DFT results

According to PBEsol, LaCuTa2O7 (space group I-4m2) has a crystallographic density Dx of 7.859 g cm⁻³, a nearest-neighbor distance averaged over all atoms of 2.017 angstrom, a lattice parameter along the a axis of 3.864 angstrom, a c-axis length of 19.14 angstrom and a mean Cu-site bond distance (CN = 4) of 2.056 angstrom.
At the PBE level, TaVCN (space group P3m1) (+1.5% biaxial strain in the (10-10) plane) shows a near-Fermi-level density of states (DOS, window half-width ≈ 0.2 eV) of 0.715 states/eV per atom, an avg. Fermi velocity vF of 2.707 10⁵ m/s, a total energy per atom referenced to zero strain of 9.966 meV atom⁻¹ and an average in-plane stress (σxx + σyy)/2 (tensile > 0) of 9.825 GPa.
According to PBE+D3(BJ), Cd2Ti2P3Cl3 (space group C2/m, no. 12) has a lowest zone-center optical phonon frequency (negative if imaginary) of -75.98 1/cm.
According to LDA, CoRuGeSi (space group P4mm) (-1% biaxial strain in the (110) plane) has a near-Fermi-level density of states (DOS, window half-width ≈ 0.2 eV) of 0.695 states/eV per atom, an avg. Fermi velocity vF of 2.422 10⁵ m/s, a total energy per atom referenced to zero strain of 3.640 meV atom⁻¹ and an average in-plane stress (σxx + σyy)/2 (tensile > 0) of -4.914 GPa.
As measured, unstrained Li3N (P6/mmm) has a volume of 11.36 Å³/atom (diffraction). According to PBEsol, alpha-Li3N (-1% equibiaxial strain in (0001)) has a V/N of 10.6 Å^3/atom.
According to CHGNet 0.3.0 (machine-learned potential), paraelectric LiTaO3 (-2% strain applied along the [0001] axis) has a total energy per atom referenced to zero strain of 2.149 meV atom⁻¹ and a stress along the uniaxial loading direction (positive for tension) of -3.135 GPa.
According to vdW-DF2, GeSi2O6 (space group C2) (-3% biaxial strain in the (001) plane) (remark: doubtful) has a harmonic mean of the directional hole effective masses of 2.574 m_e.
According to LDA, Cd3HgSe2Te2 (space group Pmm2, no. 25) has an E_f of -0.36 eV/atom.
At the PBE level, hexagonal ZnSe (-2.4% equibiaxial strain in (10-10)) shows a lowest zone-center optical phonon frequency (negative if imaginary) of 48.90 1/cm.
At the HSE06@PBE level, a sheet of BiSbSe3 shows an ionization potential (IP) of 5.80 eV.
At the MACE-MPA-0 (machine-learned potential) level, CsCl-type RuSi (space group Pm-3m, no. 221) shows a vL (polycrystal) of 7.414 km s⁻¹, a transverse sound velocity vt of the polycrystalline aggregate of 3.744 km s⁻¹ and a ΘD (elastic) of 536.9 K.
At the PBE level, a sheet of VPt2S6 shows a work function Φ of 5.74 eV.
In experiments on unstrained InP (F-43m), the volume is 25.03 Å³/atom (diffraction). According to GFN1-xTB (tight binding), wurtzite InP (space group P63mc, no. 186) (-0.8% strain applied along the [1-100] axis) has a V/N of 26.6 Å^3/atom.
At the PBEsol level, KAuS5 (space group Ibam, no. 72) (remark: doubtful: the differences between the cells may be largely numerical noise or rounding) shows an electron effective mass of 0.84 m_e.
According to PET-MAD-S 1.6 (machine-learned potential), orthorhombic TlI (remark: doubtful: it includes the strain energy of another functional's geometry) has an energy relative to the CsCl-type phase of -10.79 meV atom⁻¹.
According to PET-MAD-S 1.6 (machine-learned potential), Sn2Si3 (space group Cm) has an E_f of 0.14 eV/atom.
According to SevenNet-0 (machine-learned potential), CuZnO2 (space group P3m1, no. 156) has an E_f of -0.95 eV/atom.
In the lab, BN (hexagonal, P63/mmc) at ambient pressure shows a highest zone-centre phonon of 1370 cm⁻¹ (Lorentz oscillator parameters from literature infrared data). According to GFN1-xTB (tight binding), h-BN (space group P63/mmc, no. 194) (under an applied pressure of 4 GPa) (remark: without LO-TO splitting) has a highest phonon wavenumber at q = 0 (without LO–TO splitting) of 1274 1/cm.
At the PBEsol level, NiAs-type SnCu (under an applied pressure of 6 GPa) shows a resistivity–mean free path product in the basal plane of 8.241 10⁻¹⁶ Ω m² and a (ρλ)_c of 10.28 10⁻¹⁶ Ω m².
According to WC, NiW2 (space group Fm-3m, no. 225) has a near-Fermi-level density of states (DOS, window half-width ≈ 0.2 eV) of 1.220 states/eV per atom.
According to r²SCAN, Zr4Ni4GeSi3 (space group Pm) (on the lattice of Ti4Ni4GeSi3) has a computed energy gap of 0.00 eV.
At the PET-OMAD-S+D3(BJ) (machine-learned potential) level, HfTiZr2O8 (space group I-42m, no. 121) (+3% equibiaxial strain in (100)) shows a V/N of 11.1 Å^3/atom.
At the r²SCAN level, a sheet of Ta3NbS8 (under an in-plane biaxial strain of +2%) (remark: without LO-TO splitting) shows a highest phonon wavenumber at q = 0 (without LO–TO splitting) of 394 1/cm.
At the PET-MAD-S 1.6 (machine-learned potential) level, Sn2Ge3Si3 (space group Cm, no. 8) shows a G_Hill of 36.99 GPa and an isotropic Young's modulus in the Voigt–Reuss–Hill (VRH) scheme of 92.81 GPa.
At the r²SCAN level, Zr3N2O3 (space group Cmc21, no. 36) (-1.5% equibiaxial strain in (001)) (remark: doubtful) shows an electron effective mass of 1.16 m_e.
At the PBE+D3(BJ) level, TiSn3S8 (space group P-3m1, no. 164) (in the unit cell of TiSn3Se8) shows a nearest-neighbor distance averaged over all atoms of 2.589 angstrom and a mean S-site bond distance (CN = 3) of 2.589 angstrom.
According to PBEsol, TaSbO5 (space group P2/m, no. 10) (+1.2% equibiaxial strain in (001)) has a lattice parameter along the a axis of 6.333 angstrom, a lattice constant b of 3.823 angstrom, a c-axis length of 7.234 angstrom, a crystallographic density Dx of 7.269 g cm⁻³, a nearest-neighbor distance averaged over all atoms of 1.956 angstrom and a minimum first-shell distance around Sb of 1.931 angstrom.
According to PET-OMAD-S (machine-learned potential), LiPd2Cu (space group Fm-3m, no. 225) has a lowest zone-center optical phonon frequency (negative if imaginary) of 144.1 1/cm.
According to PBE+rVV10L, CrFeZnTl (space group P4mm) (remark: not the ground state) has a magnetic moment per atom of 1.34 Bohr magnetons per atom.
According to MACE-MPA-0 (machine-learned potential), HfNbSi2O8 (space group P-4m2) has a V/N of 10.1 Å^3/atom.
In the lab, MgO (Fm-3m) shows a volume of 9.34 Å³/atom (300 K, diffraction). According to PET-MAD-S 1.6 (machine-learned potential), MgO (space group Fm-3m, no. 225) has a V/N of 9.3 Å^3/atom.
At the PBE level, LuGa2AlO6 (space group Cm, no. 8) (-3% equibiaxial strain in (001)) shows a V/N of 11.2 Å^3/atom.